DFT-r2SCAN predicts that CaMgF4 in C2/c has an atomic volume of 12.2 Å³ per atom.
r2SCAN+rVV10 gives stannite Cu2HgGeTe4 in I-42m an atomic volume of 28.2 Å³ per atom.
r2SCAN+rVV10 predicts that monoclinic SnAg₂F₇ in C2/c, monoclinic has an atomic volume of 13.1 Å³ per atom.
DFT-r2SCAN gives hexagonal Ga₃RuPm₂ in P6₃/mmc, hexagonal an atomic volume of 19.5 Å³ per atom.
r2SCAN+rVV10 gives rhombohedral ordered Sr₀.₅Ca₀.₅O in R3̄m, rhombohedral (treated as non-magnetic) an atomic volume of 15.3 Å³ per atom.
HSEsol gives trigonal BiSbTe in P3m1, trigonal an atomic volume of 32.4 Å³ per atom.
r2SCAN+U+rVV10 predicts that monoclinic V₄Sr₄O₁₁ in C2, monoclinic has an atomic volume of 12.7 Å³ per atom.
r2SCAN+rVV10 predicts that tetragonal SnLa₈Sb₅ in I4̄, tetragonal has an atomic volume of 32.6 Å³ per atom.
DFT-r2SCAN gives trigonal Al₆WGe in P312, trigonal an atomic volume of 15.6 Å³ per atom.
When Ca5Si3 (I4/mcm) is measured, the volume is 27.13 Å³/atom (diffraction). DFT-r2SCAN gives tetragonal Ca₅Si₃ in I4/mcm, tetragonal an atomic volume of 26.9 Å³ per atom.
In the lab, CdS2O3·2H2O (P21/c) shows a volume of 11.69 Å³/atom (293 K, diffraction). r2SCAN+rVV10 gives monoclinic CdS₂O₃·2H₂O in P2₁/c, monoclinic an atomic volume of 11.3 Å³ per atom.
As measured, InBa3As3 (Pnma) has a volume of 32.86 Å³/atom (diffraction). r2SCAN+rVV10 gives orthorhombic InBa₃As₃ in Pnma, orthorhombic an atomic volume of 33.3 Å³ per atom.